Computed values

## Hf2 O8 V1 Zr1 (Pmm2, orthorhombic)
PET-OMat-S (machine-learned potential) results
volume per atom: 11 Å³/atom

## MgCdZn4S6 (R3m), -1% biaxial strain in the (11-20) plane
DFT (LDA) results
volume per atom: 20 Å³/atom

## Zr2Ag (I4/mmm), at 1.5 GPa
CHGNet 0.3.0 (machine-learned potential) results
volume per atom: 21 Å³/atom
measured: Zr2Ag (I4/mmm) at ambient pressure: volume = 21.08 Å³/atom (diffraction)

## Nb1 Ru2 Ta1 (P4mm, tetragonal)
DFT-PBEsol results
volume per atom: 16 Å³/atom

## CoAgCuAl (I-4m2), -2% biaxial strain in the (001) plane
DFT-PBEsol results
volume per atom: 13 Å³/atom

## C1 Si2 (C2/m, monoclinic)
GFN1-xTB (tight binding) results
volume per atom: 14 Å³/atom

## As2 Ga2 In2 P1 Sb1 (Pmm2, orthorhombic), +1.6% strain applied along the [001] axis
PBEsol+D3(BJ) results
volume per atom: 25 Å³/atom

## Ca2Br3Cl (Pm), -1.2% uniaxial strain along [001]
DFT-r2SCAN results
volume per atom: 32 Å³/atom